With DFT (r2SCAN), we obtain for Sr₂LaSbO₆ (P2₁/c) a density of 5.85 g/cm³, an energy above competing phases of -5 meV/atom and a cohesive energy of 5.56 eV/atom. In the lab, Sr2LaSbO6 (cubic, Fm-3m) shows a density of 5.91 g/cm³. Calculations on Ga3AsTe2Se (Cm) with DD-RSH-CAM with spin-orbit coupling yield a calculated band gap of 1.50 eV. With DFT (r2SCAN), we obtain for the half-Heusler MgCuSb(210) surface (F4̄3m) a surface energy of 0.88 J/m2. Calculations on Mn₃Ga₄ (C2/m) with DFT (r2SCAN) yield a volume of 15.5 Å³/atom. With r2SCAN+rVV10, we obtain for B₈O (Cm) a formation energy of -0.57 eV/atom. With RPBE, we obtain for the UFeIr₂(113) surface (P4/mmm) (slab: large) an adsorption energy of O by RPBE of -1.35 eV. With DFT (r2SCAN), we obtain for the PdSn(101) surface (Pnma) a work function of 4.52 eV. Calculations on Nb₅Cu (P4/mmm) with DFT (r2SCAN) yield a density of 8.61 g/cm³, an energy above competing phases of 50 meV/atom, a cohesive energy of 5.96 eV/atom and a states at Fermi level of 1.01 per eV per atom. Calculations on LiHf₃N₄ (I4/mmm) with DFT (r2SCAN) yield a volume of 11.1 Å³/atom. Calculations on AgMgGaTe₃ (Cc) with r2SCAN+rVV10 yield a shear modulus of 15 GPa and a Young's modulus of 40 GPa. With r2SCAN+rVV10, we obtain for Nb₅V₃S₂₀ (Cm) a density of 3.89 g/cm³, an energy above competing phases of -1 meV/atom, a cohesive energy of 4.98 eV/atom and a states at Fermi level of 0.08 per eV per atom. Calculations on Ca₂CdTe₃ (Pnma) with DFT (r2SCAN) yield a volume of 32.7 Å³/atom. Calculations on Sc2AgSi2 (P4/mbm) with DFT (r2SCAN) yield a formation energy of -0.66 eV/atom. Calculations on Gd₂Hg (I4/mmm) with r2SCAN+rVV10 yield a formation energy of -0.43 eV/atom. With r2SCAN+D4, we obtain for PtS₂ (R3̄m) a formation energy of -0.44 eV/atom. Experimentally, PtS2 (P-3m1) has a formation enthalpy of -110 kJ/mol (at 298 K). With DFT-PBEsol, we obtain for ScTi₂N₃ (P3̄m1) a shear modulus of 190 GPa and a Young's modulus of 462 GPa. Calculations on the Ac₂Ni₂Cl(0001) surface (R3̄m) with DFT (r2SCAN) (remark: on the Ac side of (0001), next to Ac) yield a barrier to splitting gaseous H2 in r2SCAN of 0.018 eV, an energy of H2's fragments side by side in r2SCAN of -1.17 eV and a transition-state energy for splitting H2 in r2SCAN of 0.02 eV. Calculations on the KZnSb(0001) surface (P6₃/mmc) with DFT (r2SCAN) (remark: may be polar) yield a surface energy of 0.68 J/m2. With DFT (r2SCAN), we obtain for NdCo₂B₂ (I4/mmm) a density of 7.46 g/cm³, an energy above competing phases of -58 meV/atom and a states at Fermi level of 0.36 per eV per atom. Calculations on a neutral N vacancy in CaLu2ZrN4 (Cmmm) with DFT (r2SCAN) yield a change of the net moment by a vacancy of 0.00 μB. With r2SCAN+rVV10, we obtain for the (100) surface of InIrO4 (P2/c) a work function of 6.64 eV. With r2SCAN+rVV10, we obtain for the Lu₂Ni₂Al(013) surface (Immm) (spin polarisation off) a work function of 3.65 eV. With DFT (r2SCAN), we obtain for Ti6AlSn (P-6m2) a bulk modulus of 124 GPa. Calculations on Ag4Zn7In4GeTe16 (I-4) with HSEsol yield a density of 5.82 g/cm³ and an energy above competing phases of 40 meV/atom. Calculations on hydrogen in an interstitial position in La₃Cu₃Bi₄ (I4̄3d) with r2SCAN+rVV10, against HSE06's band edges yield a defect's deepest level, from the nearer band edge of 0.11 eV, a defect's donor level, below the conduction-band bottom of 0.11 eV and a formation energy of interstitial H⁺ at the valence-band top of 1.09 eV. With DFT (r2SCAN), we obtain for Hf3ZrC2 (R-3m) a net magnetic moment of 0.00 μB/atom. With DFT (r2SCAN), we obtain for Hf2Ge (I4/mcm) a formation energy of -0.72 eV/atom. Calculations on K2BaMnV2O8 (P-3m1) with r2SCAN+U yield a calculated band gap of 3.02 eV. With DFT (r2SCAN), we obtain for the Nb₃V(310) surface (Cmcm) a work function of 4.00 eV. With r2SCAN+rVV10, we obtain for UTaC₂ (R3̄m) a shear modulus of 157 GPa and a Young's modulus of 383 GPa. With hybrid DFT (HSE06), we obtain for Nd2ZnPtO6 (P21/c) a formation energy of -2.26 eV/atom. Calculations on Zn8In7GeP8S8 (R3m) with B3LYP yield a formation energy of -0.60 eV/atom.